Rb₂OsBr₄F₂ in C2/m, #12 by r2SCAN+rVV10 → volume 27.8 Å³ per atom
V₄W₂Al₃ in P1̄, #2 by r2SCAN → volume 14.5 Å³ per atom
NbS₂ in R3̄m, #166 by r2SCAN+rVV10 → volume 21.3 Å³ per atom
TiPtSi in F4̄3m, #216 by r2SCAN → volume 16.8 Å³ per atom
MgNbCoIr in F4̄3m, #216 by r2SCAN → volume 14.9 Å³ per atom
MgCo2Ga2 in P4/m by r2SCAN → volume 13.5 Å³ per atom
Na₂Tl₃AgBr₆ in C2/m, #12 by r2SCAN+rVV10 → volume 29.8 Å³ per atom
Ca₂CuAuAs₂ in P6̄m2, #187 by r2SCAN → volume 21.2 Å³ per atom
Sc₃PdAl₁₂ in P4/mmm, #123 by r2SCAN → volume 16.6 Å³ per atom
LaHgO₂Br in P2₁/m, #11 by r2SCAN → volume 20.5 Å³ per atom
LiMn₄O₈ in P2₁2₁2₁, #19 by r2SCAN+U → volume 10.5 Å³ per atom [experiment: LiMn4O8 (P213): volume = 10.42 Å³/atom (293 K, diffraction)]
Sc₂Ni₂Rh₄P in I4/mmm, #139 by r2SCAN → volume 14.4 Å³ per atom
CrNi₅P in P4/mmm, #123 by r2SCAN → volume 11.3 Å³ per atom
K2Tm(CO3)(PO4) in P21/m by r2SCAN → volume 16.4 Å³ per atom
HfZr3Pd4 in Pm by r2SCAN → volume 18.9 Å³ per atom
Pd₇Al₃ in C2/m, #12 by r2SCAN → volume 14.4 Å³ per atom
Mg₄Au₃Ge in P4/mmm, #123 by r2SCAN → volume 17.9 Å³ per atom
Au₄GaGe in P2/m, #10 by r2SCAN → volume 18.1 Å³ per atom
K2TlYO4 in P2/m by r2SCAN → volume 15.9 Å³ per atom
Ni15Al4As in P4/mmm by r2SCAN → volume 11.0 Å³ per atom
CsRb2PuCl5 in Immm by r2SCAN+rVV10 → volume 36.3 Å³ per atom
Mg3AlB8 in P6/mmm by r2SCAN → volume 9.2 Å³ per atom
Ba₂HfSe₃S in Immm, #71 by r2SCAN+rVV10 → volume 29.6 Å³ per atom
CrFe2AlC in P4/mmm by r2SCAN → volume 11.2 Å³ per atom